crystal, symmetry, theory, atomic volume [Å³ per atom], expt.
orthorhombic La5Sn2Si2, Cmce, r2SCAN meta-GGA, 31.0, -
tetragonal ZnNiGeO4, P4122, r2SCAN+U, 10.2, -
trigonal Li2PuF6, P-31m, r2SCAN+U, 11.9, -
monoclinic Ta2V3P2, C2/m, r2SCAN meta-GGA, 14.0, -
monoclinic K2LiPaS4, P2/m, r2SCAN+rVV10, 24.7, -
Y3CoIn3Ge2, P-62m, r2SCAN meta-GGA, 21.5, -
tetragonal MgAu3Al2, P4/mmm, r2SCAN meta-GGA, 16.6, -
cubic Ca2Fe2O7, Fd-3m, r2SCAN+U, 11.1, -
tetragonal K2SrCeF8, I-4m2, r2SCAN meta-GGA, 16.4, -
tetragonal FeCo5Zn2B2, P4/mbm, r2SCAN meta-GGA, 10.2, -
hexagonal CaFe6As4, P-6m2, r2SCAN meta-GGA, 15.2, -
Mn22FeC6, Fm-3m, r2SCAN meta-GGA, 10.6, -
rhombohedral Li4Dy3YS8, R-3m, r2SCAN meta-GGA, 20.4, -
tetragonal Ta4Nb3Mn, P4/mmm, r2SCAN meta-GGA, 17.1, -
tetragonal K3NiH5, P4/mbm, r2SCAN meta-GGA, 16.4, -
orthorhombic ScPt2Ge, Cmcm, r2SCAN meta-GGA, 16.6, -
orthorhombic La3NiCu3, Imm2, r2SCAN meta-GGA, 22.9, -
tetragonal CsRbUO4, I4mm, r2SCAN meta-GGA, 20.0, -
triclinic AgZn2WO6, P1, r2SCAN meta-GGA, 12.2, -
rhombohedral AgZn2Al, R-3m, r2SCAN meta-GGA, 15.5, -
SrY8, Fmmm, r2SCAN meta-GGA, 35.2, -
tetragonal NbNi12Si3, P4/mmm, r2SCAN meta-GGA, 10.8, -
monoclinic RbTmBr4, C2/c, r2SCAN+rVV10, 43.1, -
orthorhombic U3Ni4Si4, Immm, r2SCAN meta-GGA, 16.6, -
orthorhombic Co2PaReO8, Cmmm, r2SCAN+U, 11.8, -
alpha-molybdenum diboride, P6/mmm, r2SCAN meta-GGA, 8.7, volume = 8.14 Å³/atom (diffraction)
Mn6O11F, Amm2, r2SCAN+U, 9.5, -
monoclinic CsAmPS4, P21/m, r2SCAN+rVV10, 26.6, -
hexagonal ScMo2, P63/mmc, r2SCAN meta-GGA, 18.1, -
Ba2Sb2O5, P21/c, r2SCAN meta-GGA, 18.0, -
triclinic Sr2P4O12·6H2O, P-1, r2SCAN meta-GGA, 10.5, volume = 10.60 Å³/atom (diffraction)
monoclinic KTlGe2O6, C2/c, r2SCAN meta-GGA, 14.0, -